Computed values

[GGA-PBE] ZrVCo6 intermetallic [#194]: net spin moment = 0.57 Bohr magnetons per atom
[GGA-PBEsol] Ir2NbVO8 (iridium niobium vanadium oxide) [#47]: net spin moment = 0.05 Bohr magnetons per atom
[DFT-LDA] ReMo3S4Se4 [#156], at p = 2 GPa: net spin moment = 0.00 Bohr magnetons per atom
[GGA-PBEsol] TiVO4 [Cmmm]: net spin moment = 0.17 Bohr magnetons per atom
[r²SCAN] Pb2NiWO6 (lead nickel tungsten oxide) [#225], +2% [001] uniaxial strain, lateral dimensions fixed: net spin moment = 0.20 Bohr magnetons per atom
[GGA-PBE] 2H-BaMnO3 [P63/mmc], at 4.5 GPa (remark: not the ground state): net spin moment = 0.60 Bohr magnetons per atom
[PBE+D3(BJ)] HfVPtSe6 [P3m1]: net spin moment = 0.13 Bohr magnetons per atom
[PW91] InGaCuO4 (indium gallium copper oxide) [#160], under uniaxial strain of +2% in the [0001] direction: net spin moment = 0.14 Bohr magnetons per atom
[GGA-PBEsol] magnetite (Fe3O4) [Fd-3m], +1.2% biaxial strain in the (001) plane (remark: not the ground state): net spin moment = 1.85 Bohr magnetons per atom [experimental value: unstrained Fe3O4 (Fd-3m): saturation moment per atom = 0.586 μB (approximate)]
[GGA-PBEsol] Co3Fe intermetallic [#221]: net spin moment = 1.86 Bohr magnetons per atom
[GGA-PBE] LaCrGe3 (lanthanum chromium germanide) [#194]: net spin moment = 0.26 Bohr magnetons per atom [experimental value: saturation moment per atom = 0.24 μB (hexagonal, magnetization)]
[GGA-PBEsol] FeCr2S4 (iron chromium sulfide) [#227], at p = 5 GPa: net spin moment = 0.77 Bohr magnetons per atom [experimental value: FeCr2S4 (spinel, Fd-3m) at ambient pressure: saturation moment per atom = 0.214 μB]
[GGA-PBE] NiPt [R-3m]: net spin moment = 0.46 Bohr magnetons per atom [experimental value: Ni0.5Pt0.5 (alloy, Fm-3m): saturation moment per atom = 0.22 μB (average moment per atom)]
[GGA-PBE] B2 CoFe [Pm-3m], at 10 GPa: net spin moment = 2.24 Bohr magnetons per atom [experimental value: CoFe (ordered CsCl type, Pm-3m) at ambient pressure: saturation moment per atom = 2.5 μB (298 K, atomically ordered, approximate value)]
[PBE+U] SmLaRh2Ni2 intermetallic [#44], fixed SmLaRh2Pt2 cell: net spin moment = 0.97 Bohr magnetons per atom
[RPBE] TiTaO4 (titanium tantalum oxide) [#115], at p = 16 GPa: net spin moment = 0.15 Bohr magnetons per atom
[GGA-PBE] FeRuCS, 2D sheet: net spin moment = 0.18 Bohr magnetons per atom
[DFT-LDA] VNbO4 [Cmmm]: net spin moment = 0.30 Bohr magnetons per atom
[HSE] Gd2O2Se [#164], under uniaxial strain of -0.75% in the [0001] direction: net spin moment = 2.80 Bohr magnetons per atom
[rev-vdW-DF2] NiGa2S4 (nickel gallium sulfide) [#12]: net spin moment = 0.00 Bohr magnetons per atom
[GGA-PBE] Pb2HfRuO6 (lead hafnium ruthenium oxide) [#87]: net spin moment = 0.20 Bohr magnetons per atom
[r²SCAN] KCrGe3O8 [P-1]: net spin moment = 0.23 Bohr magnetons per atom
[GGA-PBE] CdCoO2 (cadmium cobalt oxide) [#26], ferromagnetic (001) planes stacked antiferromagnetically: net spin moment = 0.00 Bohr magnetons per atom
[LAK] L10 FePt [P4/mmm]: net spin moment = 1.77 Bohr magnetons per atom [experimental value: net moment = 1.7 μB/atom]